Computed values

When BiAl2Te2 (P-3m1) is calculated with HSE06, the calculated minimum vertical gap between the valence and conduction bands is 0.78 eV. We ran r²SCAN on CaCO3 (P1) and found that its mean atomic volume is 11.8 Å³ per atom. When it is measured, the volume is 12.37 Å³/atom (diffraction). When CdI2-type IrTe2 is calculated with r²SCAN, the mean atomic volume is 25.1 Å³ per atom. In experiments on IrTe2 (C2), the volume is 23.77 Å³/atom (100 K, diffraction). When trigonal CaHg2P2 (P-3m1, trigonal) is calculated with r²SCAN, the calculated density is 7.33 g/cm^3, the E_coh is 2.38 eV atom⁻¹ and the total density of states (TDOS) at EF is 0.011 per eV per atom.